Calculated properties

Q: What does r²SCAN+D3(BJ)-ATM give for Cs3FH2 [Immm, no. 71] (remark: doubtful)?
A: The harmonic mean of the directional hole effective masses is 1.204 m_e.

As measured, bulk GaTe (monoclinic layered, C2/m) has a band gap of 1.66 eV (photoluminescence).
Q: What does hybrid DFT (HSE06) give for the (0 0 1) surface of rocksalt GaTe [Fm-3m, no. 225] (d_slab = 17.4 Å)?
A: The theoretical band-gap energy is 0.00 eV.

In experiments on undoped MgO3Ti (R-3), the band gap is 3.7 eV (298 K).
Task: estimate the DFT (r2SCAN) result for hafnium replacing titanium in ilmenite-type MgO3Ti (25% Hf-doped).
Answer: theoretical largest gap near E_F 4.013 eV and theoretical E_LUMO − E_HOMO 4.013 eV

Task: estimate the MS-PBEl result for a sheet of HfNbSn2S8 [Pm] (1 layer).
Answer: D(E) averaged from about 0.2 eV below to about 0.2 eV above E_F 0.346 states/eV per atom

Q: What does DFT-LDA give for chlorine replacing selenium in MgPb2S2Se [P3m1, no. 156] (1 of 4 replaced)?
A: The theoretical E_LUMO − E_HOMO is 0.000 eV.

Task: estimate the DFT (r2SCAN) result for the (010) surface of Sr2PdIn2 [C2/m] (8.8 Å film).
Answer: D(E) averaged from about 0.2 eV below to about 0.2 eV above E_F 0.628 states/eV per atom

Q: What does mBEEF give for scandium replacing copper in CuInTe2 [I-42d, no. 122] (1 of 8 replaced) (remark: doubtful: the moment doesn't fit the electron count, so bands are partly filled on this k-mesh)?
A: The total spin moment m_s of the cell is 0.686 Bohr magnetons and the largest local magnetic moment (spin contribution) is 0.295 Bohr magnetons.

Q: What does hybrid DFT (HSE06) give for lead replacing indium in CHf2InTi [P2/m, no. 10] (1 of 6 replaced)?
A: The D(E) averaged from about 0.4 eV below to about 0.4 eV above E_F is 0.474 states/eV per atom.

Task: estimate the DFT (PBEsol) result for the (100) surface of Rh3Pt7 [C2/m] (13.7 Å film).
Answer: surface energy σ 2.49 J m-2

Q: What does r²SCAN+rVV10 give for the (001) surface of TiV3 [Cmcm] (4.2 Å film)?
A: The E_vac − E_F is 3.83 eV.

Task: estimate the DFT (PBEsol) result for lutetium replacing yttrium (16-fold site) in Ni3Y [C2/m, no. 12] (1 of 9 replaced) (remark: doubtful: two programs disagree under PBEsol).
Answer: total spin moment m_s of the cell 1.799 Bohr magnetons

Q: What does DFT (PBEsol) give for the (1 0 0) surface of InSbSe3 [Pnma, no. 62] (d_slab = 10.1 Å)?
A: The surface energy σ is 0.29 J m-2.

Task: estimate the MVS result for MnN2Sc6Zn [R32, no. 155].
Answer: total magnetic moment per atom 0.46 Bohr magnetons per atom

Task: estimate the hybrid DFT (HSE06) result for Zn5CdS2SeTe3 [Cm].
Answer: calculated density 5.195 g cm⁻³, mean nearest-neighbour distance 2.478 angstrom, lattice parameter a 13.85 angstrom, unit-cell edge length b 4.182 angstrom, lattice parameter c 11.76 angstrom and cell angle beta (conventional cell) 115.1 deg

Q: What does hybrid DFT (HSE06) give for aluminum replacing mercury (site 2 of 4) in ordered Hg0.875Zn0.125Te [Amm2, no. 38] (1 of 14 replaced)?
A: The ΔE_sub is 0.06 eV.

Q: What does DFT (r2SCAN) give for Ti2MoCr3 [P4/mmm] (remark: doubtful: a missing or small moment may come from starting with too little spin, or none)?
A: The D(E) averaged from about 0.4 eV below to about 0.4 eV above E_F is 1.310 states/eV per atom.

When Bi2SeTe2 (kawazulite, rhombohedral tetradymite-type, R-3m) is measured, the band gap is 0.3 eV (single crystal, 295 K, infrared reflectance with Kramers-Kronig analysis).
Task: estimate the r²SCAN0 result for Bi2SeTe2 [C2/m].
Answer: theoretical band-gap energy 1.35 eV

Q: What does DFT (PBEsol) give for the (1 1 1) surface of Ca6Mg2O [Fm-3m, no. 225] (d_slab = 17.5 Å)?
A: The E_vac − E_F is 3.40 eV.

Q: What does optB86b-vdW give for a (110) thin film of MgPt2Y (roughly 7 Å in thickness, outermost Mg sites occupied by Al)?
A: The D(E) averaged from about 0.2 eV below to about 0.2 eV above E_F is 0.349 states/eV per atom.

Task: estimate the DFT (r2SCAN) result for phosphorus replacing silicon (site 7 of 7) in CSi [Cm, no. 8] (7.14% P-doped).
Answer: lattice parameter a 23.43 angstrom, unit-cell edge length b 2.975 angstrom, lattice parameter c 4.287 angstrom, mean dopant-site bond length (CN = 4) 1.786 angstrom and relative change in volume per atom -0.456 %

Q: What does DFT (r2SCAN) give for ordered K0.5Na0.5AuSe [Amm2, no. 38]?
A: The lattice parameter a is 6.544 angstrom, the unit-cell edge length b is 6.196 angstrom and the lattice parameter c is 8.287 angstrom.

Q: What does MACE-MPA-0 (machine-learned potential) give for Ti2NiAs [P21/m] (remark: without LO-TO splitting)?
A: The top zone-centre optical mode is 228 cm-1.

Q: What does DFT (PBEsol) give for the (10-10) surface of Au2BaMgZn2 [P-3m1, no. 164] (d_slab = 11.7 Å)?
A: The E_vac − E_F is 4.08 eV.

Task: estimate the MS-PBEl result for CrW2 [Cmcm, no. 63] (remark: doubtful: it includes the strain energy of another functional's geometry).
Answer: formation energy from the elements 0.09 eV per atom

Task: estimate the PET-MAD-S 1.6 (machine-learned potential) result for the (11-20) surface of Ba2Rh [P-3m1] (4.4 Å film).
Answer: surface energy σ 0.32 J m-2

Task: estimate the DFT (PBEsol) result for the (1 1 0) surface of AlNY3 [Cmcm, no. 63] (d_slab = 6.8 Å).
Answer: surface energy σ 1.25 J m-2

Task: estimate the DFT (PBEsol) result for Pd5PtY2 [Pbam, no. 55].
Answer: lattice parameter a 5.734 angstrom, unit-cell edge length b 11.47 angstrom and lattice parameter c 4.063 angstrom

Task: estimate the r²SCAN+D3(BJ) result for iodine replacing selenium (site 2 of 3) in SSe3TaW [P-3m1, no. 164] (1 of 18 replaced).
Answer: ΔE_sub 0.36 eV

Task: estimate the hybrid DFT (HSE06) result for the (1 0 0) surface of Al2Sc2Zn [P4/mbm, no. 127] (d_slab = 9.8 Å).
Answer: theoretical band-gap energy 0.00 eV

Q: What does hybrid DFT (HSE06) give for CdGe2Na6 [C2/m, no. 12] (remark: doubtful: it includes the strain energy of another functional's geometry)?
A: The formation energy from the elements is -0.10 eV per atom.

Q: What does hybrid DFT (HSE06) give for the (10-10) surface of Ag6Ba2La [P6/mmm, no. 191] (d_slab = 14.4 Å)?
A: The theoretical band-gap energy is 0.00 eV.

Task: estimate the hybrid DFT (HSE06) result for silver replacing iridium in In6Ir [P4/mmm, no. 123] (1 of 4 replaced).
Answer: D(E) averaged from about 0.4 eV below to about 0.4 eV above E_F 0.417 states/eV per atom